We ran r2SCAN on Hf$_6$IrGa$_2$ (Cmcm) and found that its G is 59 GPa and its modulus of elasticity is 153 GPa.
When ScHf$_7$Pt$_8$Ge$_8$ (F$\bar{4}$3m) (element: Pt) is calculated with r2SCAN, initial state alone, the site-averaged Pt 4f7/2 BE (initial-state approximation) is 71.34 eV and the site-to-site spread (max − min) of Pt 4f7/2 binding energies in the initial-state approximation is 0.12 eV.
We ran r2SCAN on the (112) surface of Ac3Cu4Ge4 (Immm) and found that its surface energy is 1.05 J/m2.
When zircon-type ScVO4 (I41/amd) is calculated with HSE06, the V/N is 11.7 Å3/atom. When it is measured, the volume is 11.72 Å³/atom (diffraction).
When the (0 0 1) surface of X2 phase yttrium orthosilicate is calculated with r2SCAN, the molecular H$_2$ adsorption energy (DFT, r2SCAN) is -0.17 eV.
When CsZr$_3$N$_4$ (P6$_3$/mmc) is calculated with r2SCAN+rVV10, the G is 88 GPa and the modulus of elasticity is 223 GPa.
When the (3 1 0) surface of gamma-nickel orthosilicate is calculated with r2SCAN, the surface energy is 1.84 J/m2.
When SrLaAsTe (R3m) is calculated with HSE06+D3, the computed electronic band gap is 1.20 eV.
We ran r2SCAN on InZr6Sn16RuO48 (P-31m) and found that its formation energy from the elements is -2.18 eV/atom.
When SbB$_3$N$_3$Br$_3$ (Pmn2$_1$) is calculated with r2SCAN+rVV10, the formation energy from the elements is -1.09 eV/atom.
When Hg$_3$Zn$_3$Se$_4$S$_2$ (P$\bar{4}$2$_1$m) is calculated with DD-r2SCANH with spin-orbit coupling, the DD-r²SCANH E$_g$(min. direct) − E$_g$(fundamental) is 0.00 eV.
When ordered K$_{0.75}$Na$_{0.25}$Ir$_2$ZnGe$_2$ (P4mm) (element: Ge) is calculated with r2SCAN, the mean screening shift of the Ge 3d5/2 core level is -0.22 eV.